Task: estimate the DFT (r2SCAN) result for NaSbS2 in C2/c (on the lattice of NaAsS2).
Answer: computed VBM–CBM gap 0.7 eV
Experimentally, NaSbS2 (C2/c) has an optical gap of 1.73 eV (at room temperature, by diffuse reflectance, on a powder).